Calculated properties

When triclinic Au3SbSe4 (P-1, no. 2) is calculated with r2SCAN+rVV10, the calculated min. direct gap is 0.88 eV.
When monoclinic Bi2O7Te2 (C2/m, no. 12) is calculated with HSE06, the calculated min. direct gap is 4.17 eV.
When rhombohedral Fe6O12U (R-3, no. 148) is calculated with HSE06, the calculated min. direct gap is 3.18 eV.
We ran HSE06 on orthorhombic H2Si3CO5 (Fmm2, no. 42) and found that its calculated min. direct gap is 7.08 eV.
We ran r2SCAN+rVV10 on triclinic NiS6Sb2Sn (P-1, no. 2) and found that its calculated min. direct gap is 0.99 eV.
When BiCrBPTe6 (P-1) is calculated with r2SCAN+rVV10, the calculated min. direct gap is 0.82 eV.
When monoclinic GeNa5P3 (P2_1/c, no. 14) is calculated with HSE06, the calculated min. direct gap is 1.88 eV, the density is 2.41 g cm⁻³ and the energy relative to competing phases is -11 meV per atom.
We ran HSE06 on rhombohedral B3CsF12Mg (R-3, no. 148) and found that its calculated min. direct gap is 10.40 eV.
Experiment gives BaN2Zr (P4/nmm) a smallest direct gap of 1.99 eV (298 K, diffuse reflectance). When tetragonal BaN2Zr (P4/nmm, no. 129) is calculated with HSE06, the calculated min. direct gap is 2.07 eV.
When orthorhombic MgO4Y2 (Pbam, no. 55) is calculated with r2SCAN, the calculated min. direct gap is 3.22 eV.
We ran r2SCAN+rVV10 on rhombohedral CuO3Sn (R-3c, no. 167) and found that its calculated min. direct gap is 0.72 eV.
When rhombohedral La3SbTe3 (R3c, no. 161) is calculated with HSE06, the calculated min. direct gap is 0.99 eV.
When monoclinic BaIrO4 (Pm, no. 6) is calculated with HSE06, the calculated min. direct gap is 1.71 eV.
We ran HSE06+D3 on Sc2Ti3Sb2S12 (C2/m) and found that its calculated min. direct gap is 0.77 eV, its density is 3.50 g cm⁻³ and its energy relative to competing phases is 65 meV per atom.
When monoclinic Ag3Br6Lu (P2/c, no. 13) (spin polarization neglected) is calculated with r2SCAN+rVV10, the calculated min. direct gap is 1.47 eV.
Measurements on MgTe (zincblende, F-43m) find a band gap of 3.4 eV (direct, low temperature). We ran r2SCAN+rVV10 on tetragonal MgTe (P4_2/mmc, no. 131) and found that its calculated min. direct gap is 1.52 eV.
Measurements on SiO2 (P42/mnm) find an optical gap of 8.75 eV (single crystal, 290 K, optical absorption threshold). Measurements on SiO2 (hexagonal quartz-like) find a density of 2.65 g/cm³. We ran r2SCAN0 on SiO2 (P213) and found that its calculated min. direct gap is 8.67 eV, its density is 2.22 g cm⁻³ and its energy relative to competing phases is 8 meV per atom.
Experiment gives Mg2SiO4 (forsterite, Pnma) a band gap of 8.4 eV (single crystal). We ran HSE06 on Mg2SiO4 (Pmma) and found that its calculated min. direct gap is 6.55 eV.
When orthorhombic F7ScSn (Imma, no. 74) is calculated with HSE06, the calculated min. direct gap is 7.63 eV.
We ran HSE06 on triclinic La3Mg4O21Sb5 (P1, no. 1) and found that its calculated min. direct gap is 3.51 eV.
We ran HSE06 on rhombohedral Ga3O6Rh (R3, no. 146) and found that its calculated min. direct gap is 4.02 eV and its calculated band gap including spin-orbit coupling is 3.77 eV.
When monoclinic C4CoCuN4S4 (P2/m, no. 10) is calculated with HSE06, the calculated min. direct gap is 1.13 eV.
When orthorhombic CsGe4K2Li (Pnma, no. 62) is calculated with HSE06, the calculated min. direct gap is 1.90 eV and the calculated band gap including spin-orbit coupling is 1.85 eV.
We ran r2SCAN+U+rVV10 on triclinic Bi2CoO5 (P-1, no. 2) and found that its calculated min. direct gap is 1.14 eV.
When BaLaTc2O5N (P4/mmm) is calculated with HSE06, the calculated min. direct gap is 2.28 eV and the density is 7.37 g cm⁻³.
We ran HSE06 on monoclinic BiMn2O10Si2Sm (C2, no. 5) (remark: 4f levels left out) and found that its calculated min. direct gap is 3.83 eV and its calculated band gap including spin-orbit coupling is 3.65 eV.
When Sc2Cr3S12 (C2/m) is calculated with HSE06, the calculated min. direct gap is 0.98 eV.
We ran r2SCAN+rVV10 on trigonal S4SnZr (P3m1, no. 156) and found that its calculated min. direct gap is 1.96 eV.
When triclinic CaO6P2Ti (P-1, no. 2) is calculated with r2SCAN+U, the calculated min. direct gap is 1.71 eV.
When orthorhombic Cu4Se5W (C222_1, no. 20) is calculated with r2SCAN+rVV10, the calculated min. direct gap is 0.42 eV.
We ran HSE06 on MgSiF6 (P-31c) and found that its calculated min. direct gap is 10.51 eV.
Experiment gives Na2S5 (Pnma) a density of 2.08 g/cm³. We ran HSE06 on orthorhombic Na2S5 (Pnma, no. 62) and found that its calculated min. direct gap is 2.37 eV, its density is 1.94 g cm⁻³ and its energy relative to competing phases is 44 meV per atom.